Computed values

orthorhombic Co4GeSn (Pmc21) by PET-OMat-S (machine-learned potential) -> volume 13 Å³/atom
PuCo2 (Fd-3m) by GGA-PBEsol (remark: doubtful) -> volume 14 Å³/atom [measured: volume = 14.55 Å³/atom (diffraction)]
trigonal AsGaIn3N3 (P3m1) by SCAN+rVV10 -> volume 17 Å³/atom
rhombohedral COTe (R3m) by vdW-DF-cx -> volume 28 Å³/atom
Cu2PbSeTe2 (Cmc21) by GGA-PBEsol -> volume 27 Å³/atom
hexagonal Ag3Al2La (P6/mmm) by HSE12s -> volume 21 Å³/atom [measured: volume = 20.21 Å³/atom (diffraction)]
Cu3N (Pm-3m) by r²SCAN -> volume 14 Å³/atom [measured: volume = 13.87 Å³/atom (diffraction)]
tetragonal CuGaPd2 (P4/mmm), biaxially strained by -0.8% in the (001) plane by r²SCAN -> volume 14 Å³/atom
tetragonal O3SnZr (P4mm), uniaxial strain ε = +0.5% along [110] by GGA-PBEsol -> volume 14 Å³/atom
monoclinic AsF6NS2 (C2/m) by vdW-DF3-opt1 -> volume 15 Å³/atom
triclinic C8H16N2O8S2 (P-1), P = 6 GPa by PET-MAD-S 1.6+D3(BJ) (machine-learned potential) -> volume 7 Å³/atom [measured: C8H16N2O8S2 (P-1) at ambient pressure: volume = 9.32 Å³/atom (295 K, diffraction)]
rhombohedral Al2Mg3Se6 (R3) by r2SCAN0 -> volume 26 Å³/atom
monoclinic Cd2Hg2S2Se3Zn (Cm) by HSE -> volume 26 Å³/atom
SnTe2 (Pa-3), -3% biaxial strain in the (111) plane by GGA-PBEsol -> volume 34 Å³/atom
cubic Cl6Cs2KV (Fm-3m) by TM -> volume 30 Å³/atom
orthorhombic Ag2CdSe2SnTe2 (Aem2) by PET-OMat-S (machine-learned potential) -> volume 32 Å³/atom
Sn2Zn5Se2Te5 (R3m) by PET-OMat-S (machine-learned potential) -> volume 32 Å³/atom
trigonal Re2Se5Sn2Te3 (P3m1), P = 6 GPa by rev-vdW-DF2 -> volume 22 Å³/atom
monoclinic GeMn16Sn (C2/m), uniaxial strain ε = +2.4% along [010] by GGA-PBEsol -> volume 11 Å³/atom
tetragonal Al5Co4Mo (P4/mmm), biaxially strained by +2.4% in the (001) plane by optPBE-vdW -> volume 13 Å³/atom
SrTaSb2 (R-3m) by r²SCAN -> volume 28 Å³/atom
tetragonal CuSc2Ti (P4/mmm) by GGA-PBEsol -> volume 18 Å³/atom
orthorhombic Ru2Si4Ti3V (Amm2), uniaxial strain ε = -1.5% along [010] by MACE-MPA-0 (machine-learned potential) (remark: doubtful: it relaxed to a cell whose proportions differ from the given one's by over 8%) -> volume 14 Å³/atom
orthorhombic BiLa2O4Te2Y (Amm2) by GGA-PBEsol -> volume 20 Å³/atom
magnesiocoulsonite (MgO4V2) by GGA-PBEsol (remark: not the ground state) -> volume 10 Å³/atom [measured: volume = 10.66 Å³/atom (diffraction)]
trigonal Al4AsGa2Sb5 (P3m1) by DFT-LDA -> volume 28 Å³/atom
Cu2CaGeTe4 (Ama2) by GGA-PBEsol -> volume 26 Å³/atom
orthorhombic C3Si (Pmma), biaxially strained by +3% in the (001) plane by Tersoff (force field) (remark: doubtful: it relaxed to a cell whose proportions differ from the given one's by over 8%) -> volume 9 Å³/atom
monoclinic MgSe4Zn3 (Cm), Cm-ordered, unlike-pair fraction 42% by BLYP+U+D4 -> volume 24 Å³/atom
tetragonal AlGe2Ni3 (P4/mmm), P = 2.5 GPa by PET-OMat-S (machine-learned potential) -> volume 12 Å³/atom
tetragonal Bi2CuNaO2S2 (P-4m2) by rev-vdW-DF2 -> volume 17 Å³/atom
Ba2Cu4In3Ga (P-4m2) by GGA-PBEsol -> volume 22 Å³/atom